We ran revTPSS on cubic GaMo$_4$S$_8$ and found that its formation energy is -0.8 eV per atom.
Experimentally, ICl (P21/c) has a volume of 35.72 Å³/atom (diffraction). When ICl in P21/c is calculated with vdW-DF2, the volume is 38 Å³ per atom.
As measured, Ca3WO6 (P21/c) has a formation enthalpy of -2933 kJ/mol (298 K). When tricalcium tungstate (Ca$_3$WO$_6$) in #14 is calculated with DFT-r2SCAN, the formation energy is -3.1 eV per atom.
In the lab, Ag2MoO4 (Fd-3m) shows an optical gap of 3.38 eV (the highest of five samples, the lowest being 3.30 eV, at an unstated temperature, by diffuse reflectance, on a powder). When spinel silver(I) molybdate (single point on the r2SCAN geometry) is calculated with r²SCAN0, the theoretical band gap is 4.7 eV.
In experiments on CeVO4 (I41/amd), the bulk modulus is 118.9 GPa (zircon, high-pressure powder XRD). When CeVO4 in I41/amd is calculated with HSEsol, Reuss's bound, as under hydrostatic pressure, the bulk modulus is 122 GPa.
We ran HSE06+D3 on rhombohedral CsGeBr3 in R3m and found that its theoretical band gap is 1.4 eV.
When CaMg$_2$Bi$_2$ in #164 is calculated with LAK, the formation energy is -0.5 eV per atom.
Measurements on SnS2 (P-3m1) find a = 3.67 Å (CdI2-type layered, single crystal, HRTEM). We ran DFT-r2SCAN on 2H-tin(IV) sulfide and found that its lattice constant a is 3.677 Å and its lattice constant c is 6.280 Å.